Simulation summary

orthorhombic Au₂CoCuSn₂ (space group Immm); r2SCAN meta-GGA (remark: not the ground state; doubtful); formation energy: 0.03 eV atom⁻¹
BaAlZn2 (space group Fm-3m); r2SCAN meta-GGA; formation energy: -0.02 eV atom⁻¹
rhombohedral Hf₃S₅Se (space group R3); r²SCAN+D3(BJ)-ATM+SOC; formation energy: -1.83 eV atom⁻¹
CsCN (space group Pmmn); PET-MAD-S 1.6+D3(BJ) (machine-learned potential); formation energy: -0.43 eV atom⁻¹ [expt.: CsCN (Pm-3m): formation enthalpy -27 kcal/mol (298 K)]
monoclinic NiP2 (space group C2/c); SCAN (remark: doubtful: it includes the strain energy of another functional's geometry); formation energy: -0.41 eV atom⁻¹ [expt.: formation enthalpy -0.447 eV/atom (298 K)]
tetragonal CuSTl (space group P4/nmm); DFT-LDA; formation energy: -0.29 eV atom⁻¹ [expt.: formation enthalpy -88.31 kJ/mol, or -0.3051 eV/atom (298 K, EMF of cells with a Cu+ solid electrolyte)]
tetragonal NaInO₂ (sodium indate) (space group I-42d); MACE-MPA-0 (machine-learned potential) (remark: doubtful: it relaxed to a cell whose proportions differ from the given one's by over 8%); formation energy: -1.67 eV atom⁻¹
cubic Au₄GaHf₄In₃ (space group P-43m); r2SCAN meta-GGA; formation energy: -0.52 eV atom⁻¹
TaNbCS2 (space group C2/m); BEEF-vdW; formation energy: -0.97 eV atom⁻¹
hexagonal CsIrTe₂ (space group P6₃/mmc); HSE06 hybrid DFT (remark: doubtful: it includes the strain energy of another functional's geometry); formation energy: -0.68 eV atom⁻¹
trigonal Ag₂CsLiTe₂ (space group P-3m1); DFT-LDA (remark: doubtful: it includes the strain energy of another functional's geometry); formation energy: -0.57 eV atom⁻¹
LaGaIn2O6 (space group R-3); optPBE-vdW; formation energy: -2.22 eV atom⁻¹